At the PET-MAD-S 1.6 (machine-learned potential) level, tetragonal Ag2AlInTe4 in No. 82 shows a bulk modulus of 43 GPa.
In the lab, NiCl2 (R-3m) shows a band gap of 4.7 eV. At the TASK level, CdCl2-type NiCl2 in R-3m shows a calculated band gap of 2.33 eV.
At the MACE-MPA-0 (machine-learned potential) level, tetragonal ZnFeO2 in No. 123 shows an elastic constant C11 of 273.9 GPa, an elastic constant C12 of 192.2 GPa, an elastic constant C13 of 23.04 GPa, an elastic constant C33 of 197.0 GPa and an elastic constant C44 of -21.16 GPa.
According to PBEsol, tetragonal BaSrHf2O6 in No. 121 has a density of 8.020 g/cm³, a mean distance to the nearest neighbour of 2.205 Å and a lattice constant a of 5.804 Å.
According to HSE06@PBE, trigonal Cd3Zn3S5Se in No. 156 (+3% uniaxial strain along [11-20]) has a calculated smallest direct gap of 2.130 eV.
At the WC level, B2 cobalt aluminide shows a volume of 11.2 Å³ per atom.
At the rigid-ion Morse (force field) level, CoAl2O4 in Fd-3m shows a volume of 9.4 Å³ per atom.
At the GLLB-SC level, orthorhombic ZrSi3O8 in No. 42 (+3% biaxial strain in the (100) plane, other dimensions held) shows a mean electron effective mass of 1.19 electron masses.
According to PBEsol, rhombohedral InGa4Al3Sb8 in No. 160 (+2.4% biaxial strain in the (10-10) plane) has an energy relative to the unstrained cell of 9.924 meV/atom and a mean in-plane stress, positive in tension of 2.213 GPa.
According to PET-OMAD-S (machine-learned potential), orthorhombic MgHg2Se3 in No. 71 has a lowest optical phonon at the zone centre (negative if imaginary) of 36.33 cm⁻¹.
At the PBEsol level, rhombohedral SnGeSe2 in No. 166 (remark: without LO-TO splitting) shows a highest zone-center phonon frequency of 157 cm⁻¹.
At the r²SCAN level, an isolated sheet of iron oxychloride (remark: not the ground state; doubtful) shows an electron affinity of 6.44 eV.
At the PBE level, an isolated sheet of CdBrI shows a calculated smallest direct gap of 2.557 eV.
According to r²SCAN, rhombohedral yttrium scandate in No. 167 (at 1.5 GPa) has a volume of 12.4 Å³ per atom.
At the PBE+U level, monoclinic SrV2F8 in No. 12 shows a largest spin moment on one atom of 1.920 μB.
At the MACE-MPA-0 (machine-learned potential) level, SrPbTi2O6 in P4mm (P4mm order with 67% unlike pairs) shows a volume of 12.7 Å³ per atom.
At the PBEsol level, monoclinic Li3Co2ZnO6 in No. 12 shows a density of 4.997 g/cm³, a mean distance to the nearest neighbour of 1.928 Å, a lattice constant a of 12.51 Å, a lattice constant b of 2.845 Å, a lattice constant c of 5.746 Å and a β of the conventional cell of 102.8 °.
At the r²SCAN level, monoclinic HfNbO4 in No. 7 (on the lattice of HfVO4) shows a calculated band gap of 0.00 eV.
At the LDA level, orthorhombic ScAlNb2O8 in No. 21 shows a calculated smallest direct gap of 1.866 eV.
According to MACE-MPA-0 (machine-learned potential), cubic NbZn2 in No. 227 has a longitudinal speed of sound in a polycrystal of 5.458 km/s, a transverse speed of sound in a polycrystal of 2.954 km/s and an elastic Debye temperature of 396.5 K.
At the PBE level, barium monoferrite (BaFe2S4) in I4/m (+2.4% biaxial strain in the (001) plane) shows a mean electron effective mass of 4.93 electron masses.
Experimentally, unstrained ZnSe (F-43m) has a band gap of 2.7 eV (bulk). According to HSE06@PBE, zincblende zinc selenide (-2.25% biaxial strain in the (110) plane, other dimensions held) has a calculated band gap of 2.52 eV.
According to PET-OMat-S (machine-learned potential), rhombohedral Mg2SeTe in No. 160 has a volume of 30.6 Å³ per atom.
In experiments on Cs2S (Pnma), the density is 4.15 g/cm³ (pycnometric). At the PBE level, hexagonal caesium sulfide in No. 194 shows a lattice constant a of 5.851 Å, a lattice constant c of 8.096 Å, a density of 4.122 g/cm³ and a mean distance to the nearest neighbour of 3.564 Å.
Experimentally, HfTiO4 (orthorhombic alpha-PbO2 type, disordered, Pbcn) has a formation enthalpy of -2034 kJ/mol (powder, 298 K, oxide-melt solution calorimetry with tabulated oxide enthalpies). At the SevenNet-0+D3(BJ) (machine-learned potential) level, HfTiO4 in Pc shows a formation energy of -3.37 eV per atom.
Experimentally, SiC (cubic, F-43m) has a smallest direct gap of 6.0 eV (300 K). According to GW (G0W0@PBE), 4H-silicon carbide (started as P63mc (form 1)) has a calculated smallest direct gap of 4.323 eV.
Experiment gives K3NaS2O8 (P-3m1) at ambient pressure a volume of 14.59 Å³/atom (diffraction). According to PBE, aphthitalite (K3NaS2O8) (at 2.5 GPa) has a volume of 14.2 Å³ per atom.
At the rev-vdW-DF2 level, trigonal VSn2S6 in No. 164 (at 3 GPa) shows a lattice constant a of 3.532 Å, a lattice constant c of 16.38 Å, a density of 4.512 g/cm³ and a mean distance to the nearest neighbour of 2.502 Å.
At the PBEsol level, an isolated sheet of MoSeTe (-1.2% biaxial strain in its plane) shows an energy relative to the unstrained cell of 4.094 meV/atom and a mean in-plane stress, positive in tension of -1.603 N/m.
According to r2SCAN+D3(BJ), monoclinic LiPSe2 in No. 9 has a volume of 21.0 Å³ per atom.
At the LDA level, monoclinic lithium tellurite in No. 9 (+1% biaxial strain in the (100) plane, other dimensions held) shows a mean distance to the nearest neighbour of 1.914 Å, a shortest distance from O to its first shell of neighbours of 1.887 Å and a longest distance from O to its first shell of neighbours of 2.243 Å.
At the PBE+U level, Eu3Co3Zn in Cmcm shows a largest spin moment on one atom of 6.830 μB.